First-principles data

compound, symmetry, case, method, result, observed
Co2PdPt, C2/m, -, EAM (force field), wavenumber of the lowest-lying optical phonon at the Brillouin zone centre (negative if imaginary) 110.0 cm-1, -
Mn3GaN, Pm-3m, +1.5% biaxial strain in the (001) plane, DFT-LDA, net magnetization 0.59 Bohr magnetons per atom, -
MoHfN2, P-6m2, "+1.5% equibiaxial strain in (0001), other strain components zero", BLYP, "near-Fermi-level density of states (DOS, window half-width ≈ 0.2 eV) 0.660 states/eV per atom; mean Fermi speed 2.797 10⁵ m/s", -
MnTe, P6_3/mmc, -, MACE-MPA-0 (machine-learned potential), V/N 23.9 A^3/atom, MnTe (Fm-3m): volume = 26.73 Å³/atom (diffraction)
Bi3SbSe6, R-3m, -, MACE-MPA-0+D3(BJ) (machine-learned potential), E_f -0.41 eV per atom, -
Sn9Si3O16, C222, -, MACE-MPA-0 (machine-learned potential), E_f -1.85 eV per atom, -
ScAlN2, C2/m, -, GGA-PBEsol, V/N 9.8 A^3/atom, -
SiS2, P2_1/c, "+1.5% equibiaxial strain in (100), other strain components zero", PBEsol+D3(BJ), calculated energy band gap 2.90 eV, -
Cu2AuTi, P4/mmm, -, GGA-PBEsol, a 3.151 Å; cell parameter along the c axis 5.698 Å; density 10.91 g/cm3; mean nearest-neighbour (NN) spacing 2.634 Å, -
Pd6GeSi5, P4mm, -, SevenNet-l3i5 (machine-learned potential), bulk modulus 132 GPa, -
SnO, Pmn2_1, -1% (010) biaxial strain, rVV10, V/N 19.3 A^3/atom, "unstrained SnO (P4/nmm): volume = 18.13 Å³/atom (296 K, diffraction)"
Ga4PAsSb2, Pm, uniaxially strained by +1.2% along [100], PBE+D3, "energy relative to the unstrained structure 0.765 meV atom⁻¹; σ (uniaxial, tension positive) 0.805 GPa", -